First-principles data

When the (11-20) surface of CsVBr3 (P63/mmc, No. 194) (11.2-Å-thick slab) is calculated with PBEsol (remark: not the ground state), the vacuum work function is 3.04 eV.
When a neutral vacancy on the Zn sublattice in ZnSiN2 (P3m1, No. 156) (supercell of 36 atoms) is calculated with PBE+D3 (remark: doubtful), the M_tot per cell is 0.222 μB and the max. atomic spin moment m_s is 0.082 μB.
We ran LDA on a substitutional S impurity at the Br site in La3GaBr3 (Pm-3m, No. 221) (1 of 12 replaced) (remark: doubtful: it includes the strain energy of another functional's geometry) and found that its energy of substitution is -0.65 eV.
We ran r²SCAN+D3(BJ)-ATM on ordered GaTe0.5Se0.5 (R3m, No. 160) and found that its V/N is 27.7 Å^3/atom.
When ordered NbAs0.5P0.5 (Imm2, No. 44) is calculated with PBEsol (remark: without LO-TO splitting), the highest-frequency Γ mode without LO–TO splitting is 378 1/cm.
When the (010) surface of InGaAlP3 (Cm, No. 8) (4.0-Å-thick slab) is calculated with HSE06@PBE, the EA is 3.33 eV.
When NbMoS4 (C2/m) is calculated with PBE+D3(BJ), the V/N is 17.9 Å^3/atom.
When F substituting for O (next to 4 Zn) in CdZnO2 (P3m1) (1 in 16) is calculated with r2SCAN, the lattice parameter a is 3.410 Å, the c-axis lattice parameter is 11.30 Å, the mean distance between the dopant and its 4 nearest neighbours is 2.212 Å and the change in cell volume per atom is 1.158 %.
When CdO (Fm-3m) is calculated with PBE+D3(BJ), the V/N is 13.3 Å^3/atom. In the lab, CdO (Fm-3m) shows a volume of 12.95 Å³/atom (diffraction).
We ran PET-MAD-S 1.6 (machine-learned potential) on the (11-20) surface of PbSnSTe (R3m) (6.6 Å film) and found that its surface energy γ is 0.42 J m-2.
We ran r2SCAN on Ge substituting for Al in In2GaAlP4 (P3m1) (1 in 4) (remark: doubtful: the moment doesn't fit the electron count, so bands are partly filled on this k-mesh) and found that its M_tot per cell is 0.667 μB and its max. atomic spin moment m_s is 0.093 μB.
We ran HSE06@PBE on a sheet of Ge2SSe (Pm) (1 layer) and found that its ionisation energy is 4.84 eV. Experimentally, Ge2SSe (alloy, Pnma) has an ionisation energy of 5.6 eV (XPS).
When a (110) film of ZrSi2 (~7 Å thick, outermost Zr replaced by Hf) is calculated with PBEsol, the mean distance to the closest neighbouring atom is 2.513 Å, the thickness d from the bottommost to the topmost atom is 5.926 Å and the substituent–host NN distance in the slab is 2.598 Å.
When the (110) surface of Ti2MnCo (P4/mmm, No. 123) (6.2-Å-thick slab) is calculated with PBE (remark: doubtful: it includes the strain energy of another functional's geometry), the surface energy γ is 2.58 J m-2.
When Pd (Fm-3m) is calculated with PBE (remark: doubtful: the average over energy may be far from the value at the Fermi level itself, and can even change the other way), the average DOS within approximately ±0.4 eV of the Fermi level is 1.646 states/eV per atom.
We ran rigid-ion Morse (force field) on the (001) surface of rock-salt ZnO (17.1-Å-thick slab) and found that its surface energy γ is 1.01 J m-2.